B2 NiGa (space group Pm-3m) was studied in MACE-MPA-0 (machine-learned potential), where its volume equals 12.4 Å³ per atom. When it is measured, the volume is 12.02 Å³/atom (diffraction).
w-boron nitride (space group P6_3mc, hexagonal) was studied in DFT-PBEsol, where its elastic constant C33 equals 1052 GPa, its elastic constant C44 equals 333.1 GPa, its Poisson's ratio (Hill average) equals 0.123, its Vickers hardness (empirical estimate) equals 58.82 GPa, its longitudinal speed of sound in a polycrystal equals 16.09 km/s and its transverse speed of sound in a polycrystal equals 10.55 km/s. Measurements on BN (P63mc) find a Knoop hardness of 3400 kgf/mm² (wurtzite), a longitudinal speed of sound of 16000 m/s (wurtzite, orientational average, inelastic X-ray scattering) and a transverse speed of sound of 11450 m/s (wurtzite, orientational average, inelastic X-ray scattering). Measurements on BN (cubic, F-43m) find a Poisson's ratio of 0.121 (298 K, isotropic aggregate average from single-crystal elastic constants).
rock-salt hafnium monoboride was studied in PBE+SOC, where its density of states within about 0.2 eV of the Fermi level equals 0.561 states/eV per atom and its mean Fermi velocity equals 6.683 10⁵ m/s.
Within DFT-PBEsol, Mo1 N3 Nb2 (space group P-6m2, hexagonal) is found to have a resistivity times mean free path, ρλ (along c) of 16.52 10⁻¹⁶ Ω m².
gray antimony (Sb) (-2.25% biaxial strain in the (10-10) plane, other dimensions held) was studied in DFT-PBEsol (remark: doubtful), where its resistivity at 300 K equals 24.7 μΩ cm. As measured, unstrained Sb (R-3m) has a resistivity of 38.6 μΩ cm (293 K, electrical conductivity).
Ga2 Lu1 Ni2 (space group I4/mmm, tetragonal) was studied in PET-OMat-S (machine-learned potential), where its shear modulus (Hill average) equals 26.95 GPa, its Young's modulus (Hill average) equals 74.82 GPa, its elastic constant C11 equals 118.7 GPa, its elastic constant C12 equals 102.7 GPa, its elastic constant C13 equals 104.0 GPa and its elastic constant C33 equals 157.2 GPa.
rock-salt scandium mononitride (-1% uniaxial strain along [001]) was studied in DFT-r2SCAN, where its volume equals 11.3 Å³ per atom. As measured, unstrained ScN (Fm-3m) has a volume of 11.46 Å³/atom (diffraction).
α-cristobalite silicon dioxide (space group P4_12_12, tetragonal) (at 1.5 GPa) was studied in PET-OMAD-S (machine-learned potential), where its volume equals 13.4 Å³ per atom. When SiO2 (P41212) at ambient pressure is measured, the volume is 14.27 Å³/atom (296 K, diffraction).